First-principles data

Cd2Zn2SeTe3 (P-4m2), Sb substituting for Te (next to 2 Cd and 2 Zn), 1 in 12
functional: DFT-HSE06
ΔE_sub: 1.9 eV

cubic YAgPd6O8 (Pm-3), O-site F (F_O), site fraction 1/16
functional: DFT-PBEsol
ΔE_sub: 0.2 eV

tetragonal RhCoNiAl3(110) slab (P4mm), 8.2 Å thick film
functional: BEEF-vdW
net magnetic moment μ: 0.0 μ_B/atom

tetragonal Sc2RuCo(110) slab (P4/mmm), 6.6 Å thick film
functional: HISS
remark: doubtful: it includes the strain energy of another functional's geometry
surface energy γ: 2.3 J m-2

monoclinic TiSnS4(001) slab (P2_1/c), 9.1 Å thick film
functional: HISS
calculated minimum vertical band gap: 1.343 eV

triclinic AgAu3Hg4Se4 (P-1)
functional: DFT-r2SCAN
remark: doubtful: it relaxed to a cell whose proportions differ from the given one's by over 8%
volume: 27 Å³ per atom

Sc7Te (Cmcm), I substituting for Te, 1 in 4
functional: DFT-r2SCAN
N(E) within ~0.4 eV of EF: 1.181 states/eV per atom

monoclinic barium metaniobate (C2/m), neutral Cu in an interstitial position (Cu_i), 27-atom simulation cell
functional: WC
calculated widest DOS gap near the Fermi level EF: 1.706 eV
calculated highest occupied to lowest unoccupied eigenvalue gap: 0.000 eV
experiment: undoped BaNb2O6 (C2221): band gap = 3.84 eV (powder, diffuse reflectance)